| Crystal | Symmetry | System | experiment | Functional | Remark | Result |
|---|---|---|---|---|---|---|
| α-B2Mo | - | (11-20) surface, 4.5-Å-thick slab | - | PET-MAD-S 1.6 (machine-learned potential) | - | surface energy 2.13 J/m2 |
| trigonal S3SeTaW | P3m1, #156 | Sb_Se, 1 of 4 replaced | - | PBE+D3(BJ) | - | lattice constant a 3.261 Å; lattice constant c 12.22 Å; mean distance from the doped site to its 3 nearest neighbours 2.799 Å; change in volume per atom 0.521 % |
| orthorhombic O2Ti | Pnma, #62 | (001) surface, 9.1-Å-thick slab | O2Ti (P42/mnm): ionisation energy 7.36 eV (single crystal, (001) face, photoelectron spectroscopy) | DFT-PBE | - | ionization energy 6.58 eV |
| monoclinic As2Ga6PSb3 | Pm, #6 | neutral V_Ga (site 2 of 6), supercell size: 24 atoms, reference: pure elements | - | DFT-PBEsol | doubtful | formation energy 1.77 eV |
| trigonal Mg3Se5TeZn3 | P31m, #157 | Sb_Se (next to 1 Mg and 3 Zn), doped with 20% antimony | - | PBE+D3(BJ) | doubtful | net spin moment of the cell 0.165 μB; largest spin moment on one atom 0.028 μB |
| rhombohedral BP | R-3m, #166 | - | BP (phase not stated): band gap 2.1 eV (indirect, approximate) | r²SCAN+D3(BJ)-ATM | - | calculated band gap 1.00 eV |
| layered CoLiO2 | - | (11-20) surface, 5.7-Å-thick slab | - | DFT-PBE | - | mean distance to the nearest neighbour 1.885 Å; distance between the film's outermost nuclei 4.135 Å; shortest distance between two atoms 1.857 Å |
| trigonal C8NbSi4Ta3 | P3m1, #156 | Sb_Si (site 4 of 4), doped with 25% antimony | - | DFT-PBEsol | - | density of states within about 0.4 eV of the Fermi level 0.261 states/eV per atom |
| cubic AlN | F-43m, #216 | neutral V_N, cell size N_atoms = 32 | - | DFT-PBE | - | mean outward shift of the defect site's first shell of neighbours 0.013 Å; largest shift of a host atom 0.013 Å |
| Li7BiO6 | R3 | N substituting for O (5-fold site), 1 in 12 | - | DFT-PBE | - | net spin moment of the cell 1 μB; largest spin moment on one atom 0.843 μB |
| rhombohedral ordered Mg0.75Zn0.25Se | R-3m, #166 | neutral V_Zn, cell size N_atoms = 32 | - | DFT-PBEsol | - | mean outward shift of the defect site's first shell of neighbours 0.048 Å; largest shift of a host atom 0.057 Å |
| orthorhombic Al2Ba3Si2 | Immm, #71 | (010) surface, 5.1-Å-thick slab | - | DFT-PBE | - | surface energy 0.58 J/m2 |
| TaNb3AsP3 | Cm | - | - | PET-OMat-S (machine-learned potential) | - | volume 16.5 Å³/atom |
| L21 AlRu2Ti | - | Pt_Ru, 1 of 16 replaced | - | DFT-PBEsol | - | substitution energy -1.49 eV |
| 2H-Ge | - | (10-11) surface, slab thickness 10.7 Å, H-passivated | - | DFT-HSE06 | - | ionization energy 4.78 eV |
| Hg3Zn2Te5 | Imm2 | - | - | MACE-MPA-0 (machine-learned potential) | - | bulk modulus 37 GPa |
| B19 AuTi martensite | - | (110) surface, 7.3-Å-thick slab | - | DFT-PBE | - | calculated band gap 0.00 eV |
| tetragonal ordered In0.5Al0.5P | I-4m2, #119 | Zn_Al, 1 of 8 replaced | - | DFT-PBE | - | lattice constant a 8.075 Å; lattice constant c 11.51 Å; mean distance from the doped site to its 4 nearest neighbours 2.428 Å; change in volume per atom -0.240 % |
| tetragonal O4SiW | I-4m2, #119 | Sb_W, 1 of 4 replaced | - | DFT (LDA) | doubtful: it includes the strain energy of another functional's geometry | substitution energy 1.82 eV |
| HfZrN2 | P4/mmm | (110) surface, 9.1 Å film | - | DFT-PBEsol | - | density of states within about 0.2 eV of the Fermi level 0.438 states/eV per atom |
| α-quartz O2Si | - | - | volume 12.55 Å³/atom (diffraction) | DFT (LDA) | - | volume 11.4 Å³/atom |
| orthorhombic Cd4Hg4SSeTe6 | Pmm2, #25 | - | - | DFT-PBE | - | volume 34.5 Å³/atom |
| rhombohedral CNTi2 | R-3m, #166 | neutral V_C, cell size N_atoms = 28 | - | DFT (LDA) | - | density of states within about 0.4 eV of the Fermi level 0.309 states/eV per atom |
| InScO3 | R3c | Pb substituting for In, 1 in 8 | - | AM05 | doubtful: it includes the strain energy of another functional's geometry | substitution energy 2.10 eV |